compound; symmetry; case; method; result; experimental value
Ca2 Co1 S6 W1; Fm-3m; external pressure of 8 GPa; PBE; "cell parameter a 9.049 Å; theoretical density 4.619 g/cm3; average nearest-neighbour interatomic distance 2.415 Å; Ca-site bond length averaged over the 12 nearest neighbours 3.200 Å"; -
Co1 Ni1 O4 Pd2; P2/m; -1.5% [001] uniaxial strain; PBEsol; "cell parameter a 4.922 Å; b 2.845 Å; unit-cell parameter c 6.032 Å; theoretical density 8.006 g/cm3; average nearest-neighbour interatomic distance 1.908 Å; minimum first-shell distance around Pd 1.964 Å"; -
C2 Ta1 Ti1; R-3m; -; PBEsol; "cell parameter a 3.099 Å; unit-cell parameter c 30.22 Å; theoretical density 10.02 g/cm3; average nearest-neighbour interatomic distance 2.181 Å; minimum first-shell distance around Ta 2.192 Å; largest Ta–ligand distance in the first coordination shell 2.215 Å"; -
Al1 Ge1 Ni6; P4/mmm; -; PBE; "cell parameter a 3.572 Å; unit-cell parameter c 7.148 Å; theoretical density 8.223 g/cm3; average nearest-neighbour interatomic distance 2.526 Å; minimum first-shell distance around Ge 2.526 Å; largest Ge–ligand distance in the first coordination shell 2.527 Å"; -
ordered W0.5Mo0.5O3; P2_1/m; (001) plane strained biaxially by +3%; rev-vdW-DF2; "cell parameter a 3.956 Å; b 3.850 Å; unit-cell parameter c 13.62 Å; theoretical density 6.020 g/cm3; average nearest-neighbour interatomic distance 1.794 Å; minimum first-shell distance around O 1.686 Å"; -
GeTeSe4; Cmmm; -; PBEsol; "cell parameter a 8.896 Å; b 9.115 Å; unit-cell parameter c 3.897 Å; theoretical density 5.425 g/cm3; average nearest-neighbour interatomic distance 2.609 Å; minimum first-shell distance around Ge 2.556 Å"; -
Al1 Au1; P2_1/m; -; PBE; "cell parameter a 6.352 Å; b 3.485 Å; unit-cell parameter c 6.413 Å; theoretical density 10.48 g/cm3; average nearest-neighbour interatomic distance 2.625 Å; lattice angle β of the conventional cell 90.12 degrees"; density = 10.7 g/cm³ (monoclinic B31)
Ge1 Mg1 N2; P3m1; (0001) plane strained biaxially by +1.6%; PBEsol; "cell parameter a 3.260 Å; unit-cell parameter c 5.327 Å; theoretical density 4.231 g/cm3; average nearest-neighbour interatomic distance 1.887 Å; minimum first-shell distance around Mg 2.004 Å; largest Mg–ligand distance in the first coordination shell 2.149 Å"; unstrained Ge1 Mg1 N2 (Pna21): density = 4.41 g/cm³ (X-ray density, X-ray powder diffraction)
Ba2Bi2O5; P21/c; -1.2% biaxial strain in the (001) plane; r²SCAN; "cell parameter a 7.326 Å; b 7.453 Å; unit-cell parameter c 6.250 Å; theoretical density 7.665 g/cm3; average nearest-neighbour interatomic distance 2.204 Å; minimum first-shell distance around Bi 2.066 Å"; Ba2Bi2O5 (P21/c): a = 7.341, b = 7.579, c = 6.072 Å (synchrotron X-ray and neutron powder diffraction, on the paper's own axes)
Hf3 N7 Ti4; R-3m; (0001) plane strained biaxially by +1.6%; PBE; "cell parameter a 3.152 Å; unit-cell parameter c 52.34 Å; theoretical density 9.127 g/cm3; average nearest-neighbour interatomic distance 2.198 Å; minimum first-shell distance around Ti 2.160 Å; largest Ti–ligand distance in the first coordination shell 2.203 Å"; -
ordered Sn0.5Ge0.1Si0.4; R3m; (11-20) plane strained biaxially by -1%; PBEsol; "cell parameter a 4.194 Å; unit-cell parameter c 52.25 Å; theoretical density 4.826 g/cm3; average nearest-neighbour interatomic distance 2.537 Å; minimum first-shell distance around Ge 2.404 Å; largest Ge–ligand distance in the first coordination shell 2.520 Å"; -
ordered Ge0.5Si2.5N4; R-3m; external pressure of 9 GPa; PBEsol; "cell parameter a 5.489 Å; unit-cell parameter c 13.51 Å; theoretical density 4.594 g/cm3; average nearest-neighbour interatomic distance 1.803 Å; minimum first-shell distance around Ge 1.940 Å; largest Ge–ligand distance in the first coordination shell 1.940 Å"; -
C1 N2 Ta2 W1; Pm; (010) plane strained biaxially by +2.4%; PBE; "cell parameter a 5.311 Å; b 2.870 Å; unit-cell parameter c 5.378 Å; theoretical density 13.64 g/cm3; average nearest-neighbour interatomic distance 2.117 Å; minimum first-shell distance around N 2.075 Å"; -
Al8 Co3 Cu3 Ni2; Pmm2; external pressure of 20 GPa; PBEsol; "cell parameter a 2.780 Å; b 5.581 Å; unit-cell parameter c 11.17 Å; theoretical density 6.711 g/cm3; average nearest-neighbour interatomic distance 2.393 Å; minimum first-shell distance around Ni 2.382 Å"; -
MgZnW2O8; P2; +1% biaxial strain in the (001) plane; PBE; "cell parameter a 4.786 Å; b 5.838 Å; unit-cell parameter c 4.946 Å; theoretical density 7.034 g/cm3; average nearest-neighbour interatomic distance 1.893 Å; minimum first-shell distance around Mg 2.079 Å"; -
cubic perovskite SrSnO3; -; -; PBEsol; "cell parameter a 4.066 Å; theoretical density 6.283 g/cm3; average nearest-neighbour interatomic distance 2.201 Å"; SrSnO3 (orthorhombic, Pnma): density = 6.56 g/cm³ (powder, X-ray density)
Co1 Fe1 Ni1 Pt1; Pmmm; (001) plane strained biaxially by +1%; PBE; "cell parameter a 3.679 Å; b 3.701 Å; unit-cell parameter c 3.711 Å; theoretical density 12.11 g/cm3; average nearest-neighbour interatomic distance 2.609 Å; minimum first-shell distance around Co 2.609 Å"; -
N2 O1 Ti2; Cc; (001) plane strained biaxially by -2.4%; PBE; "cell parameter a 8.568 Å; b 5.042 Å; unit-cell parameter c 5.607 Å; theoretical density 4.485 g/cm3; average nearest-neighbour interatomic distance 1.872 Å; minimum first-shell distance around N 1.845 Å"; -
InGaSSe; P-6m2; -; PBE+D3(BJ); "cell parameter a 3.803 Å; unit-cell parameter c 16.16 Å; theoretical density 4.849 g/cm3; average nearest-neighbour interatomic distance 2.509 Å; minimum first-shell distance around S 2.407 Å; largest S–ligand distance in the first coordination shell 2.407 Å"; -
ordered Hg0.25Zn0.75S; Pm; -; r²SCAN; "cell parameter a 6.408 Å; b 3.875 Å; unit-cell parameter c 6.777 Å; theoretical density 5.180 g/cm3; average nearest-neighbour interatomic distance 2.356 Å; lattice angle β of the conventional cell 90.13 degrees"; -
As4 La3 Pt3; I-43d; -; r²SCAN; "cell parameter a 9.669 Å; theoretical density 9.563 g/cm3; average nearest-neighbour interatomic distance 2.772 Å"; -
Mo1 N2 V1; P-6m2; (0001) plane strained biaxially by +1%; PBEsol; "cell parameter a 2.807 Å; unit-cell parameter c 10.84 Å; theoretical density 7.850 g/cm3; average nearest-neighbour interatomic distance 2.095 Å; minimum first-shell distance around N 2.057 Å; largest N–ligand distance in the first coordination shell 2.168 Å"; -
Cs1 Cu1 O2; Cmcm; (001) plane strained biaxially by -0.75%; PBEsol; "cell parameter a 5.220 Å; b 11.90 Å; unit-cell parameter c 5.462 Å; theoretical density 4.473 g/cm3; average nearest-neighbour interatomic distance 2.092 Å; minimum first-shell distance around O 1.826 Å"; Cs1 Cu1 O2 (Cmcm): a = 5.22, b = 12.19, c = 5.43 Å (diffraction, on the paper's own axes)
Al1 Ga1 N3 Sc1; I4mm; (001) plane strained biaxially by -2%; PBEsol; "cell parameter a 2.987 Å; unit-cell parameter c 12.85 Å; theoretical density 5.320 g/cm3; average nearest-neighbour interatomic distance 2.046 Å; minimum first-shell distance around Sc 2.115 Å; largest Sc–ligand distance in the first coordination shell 2.225 Å"; -